DFT results

* θ-Al2O3 (C2/m), +3% shear strain between [010] and [100]: LDA (remark: doubtful) mh* (harmonic average over directions) 3.955 m0
* Li2Sn2O5 (Ccc2), +1% uniaxial strain along [010]: PBEsol electron effective mass m* 0.42 m0
* CaSnO3 (R-3, No. 148), uniaxial strain ε = -0.5% along [0001]: HSE06@PBE calculated bandgap energy 4.7 eV; vs observed: unstrained CaSnO3 (R-3): band gap = 4.4 eV (powder, optical absorption)
* rock-salt HfN (Fm-3m), on the lattice of ScN: PBE density of states within about 0.2 eV of the Fermi energy 0.306 states/eV per atom, average band velocity magnitude at EF 10.79 10⁵ m/s, polycrystalline shear modulus in the Voigt-Reuss-Hill approximation 164.8 GPa, modulus of elasticity (Hill average) 416.8 GPa, elastic stiffness coefficient c11 646.9 GPa, elastic stiffness coefficient c12 118.8 GPa; vs observed: unstrained HfN (Fm-3m): C11 = 679 GPa (295 K, neutron scattering); unstrained HfN (cubic, Fm-3m): shear modulus = 202 GPa; unstrained HfN (rock salt, Fm-3m): Young's modulus = 498 GPa (orientation average from single-crystal elastic constants), C12 = 119 GPa
* CuSn4 (Ccce, No. 68): PBEsol elastic-constant Debye temperature TD 178.2 K
* ZnCdV2O7 (C2, No. 5), C2 configuration, 33% heteroatomic pairs: PET-OMAD-S (machine-learned potential) (remark: doubtful) E − E(C2 order, 100% unlike pairs) 12.35 meV per atom
* Ga3PSb2 (Imm2), -1.2% biaxial strain in the (010) plane: r²SCAN+rVV10 calculated bandgap energy 0.5 eV
* alpha-Si3N4 (P31c, No. 159), +2.4% (0001) biaxial strain, out-of-plane dimension fixed: vdW-DF-cx mh* (harmonic average over directions) 1.299 m0